Calculated properties

Ba3FeSn2O9 (barium iron tin oxide) (space group P-3m1, No. 164), at 2.5 GPa
functional: MS1
volume: 13.5 Å³/atom

intermetallic MnCu2Zn (space group P4/mmm, No. 123), -0.5% equibiaxial strain in (001)
functional: MACE-MPA-0 (machine-learned potential)
remark: doubtful: it relaxed to a cell whose proportions differ from the given one's by over 8%
volume: 13.1 Å³/atom

MoP2 (molybdenum diphosphide) (space group Cmc21, No. 36)
functional: PET-OMAD-S (machine-learned potential)
volume: 14.3 Å³/atom

WTi2Si2C5 (space group R3m, No. 160)
functional: DFT (r2SCAN)
volume: 12.0 Å³/atom

intermetallic CoNi5 (space group P-62m, No. 189), -1% equibiaxial strain in (0001)
functional: DFT (r2SCAN)
volume: 10.4 Å³/atom

HgTe (space group P63/mmc), at 2 GPa
functional: optPBE-vdW
volume: 34.7 Å³/atom
experiment: HgTe (F-43m) at ambient pressure: volume 33.70 Å³/atom (diffraction)

AlMoN2 (aluminum molybdenum nitride) (space group P-3m1, No. 164)
functional: DFT-PBEsol
volume: 9.1 Å³/atom

VF4 (vanadium tetrafluoride) (space group P21/c, No. 14), nonmagnetic calculation
functional: vdW-DF-cx
volume: 12.4 Å³/atom
experiment: VF4 (P21/c): volume 12.83 Å³/atom (diffraction)

GeO2 (space group Pbca)
functional: PET-OMAD-S (machine-learned potential)
volume: 9.8 Å³/atom
experiment: GeO2 (P42/mnm): volume 9.23 Å³/atom (diffraction)

SnSi5C3Ge3 (space group P3m1)
functional: DFT-PBEsol
volume: 15.2 Å³/atom

Al3B5N5Sb3 (space group P3m1)
functional: r2SCAN+rVV10
volume: 12.1 Å³/atom

Ti2Ni2SiGe (space group P21/m, No. 11)
functional: DFT (r2SCAN)
volume: 13.3 Å³/atom

ZrNi2Si2 (zirconium nickel silicide) (space group I4/mmm, No. 139), -2% equibiaxial strain in (100)
functional: DFT-PBEsol
volume: 13.1 Å³/atom
experiment: unstrained ZrNi2Si2 (I4/mmm): volume 13.61 Å³/atom (diffraction)

La4SnPbO10 (space group P2/m), +1.5% uniaxial strain along [010]
functional: hybrid DFT (HSE06)
volume: 13.8 Å³/atom

LaAlF6 (lanthanum aluminum fluoride) (space group Fm-3m, No. 225), uniaxial strain ∥ [110]: +1%
functional: CHGNet 0.3.0 (machine-learned potential)
volume: 18.0 Å³/atom

intermetallic Zn2AuAl (space group P4/mmm, No. 123)
functional: DFT-PBEsol
volume: 15.3 Å³/atom

Cu3Mo13 (space group Amm2)
functional: hybrid DFT (HSE06)
volume: 14.9 Å³/atom

Al5InP2As4 (space group P3m1, No. 156)
functional: DFT-PBEsol
volume: 22.9 Å³/atom

C2Br6Zn (space group P21/c, No. 14), at 2 GPa
functional: r2SCAN+D3(BJ)
volume: 25.3 Å³/atom

BaSr3O3 (barium strontium oxide) (space group Imm2, No. 44), -1% equibiaxial strain in (001)
functional: DFT-PBEsol
volume: 26.8 Å³/atom

La2OsRhSi4 (lanthanum osmium rhodium silicide) (space group Amm2, No. 38), uniaxial strain ∥ [100]: +2%
functional: PET-OMAD-S (machine-learned potential)
volume: 18.6 Å³/atom

HfPt2S3Se3 (space group P3m1)
functional: vdW-DF-C09
volume: 20.5 Å³/atom

SiO2 (silica) (space group I41/amd, No. 141)
functional: optB88-vdW
volume: 8.8 Å³/atom
experiment: SiO2 (P3221): volume 12.55 Å³/atom (diffraction)

K4Na2AsBi (space group P-6m2)
functional: sX-LDA
volume: 33.9 Å³/atom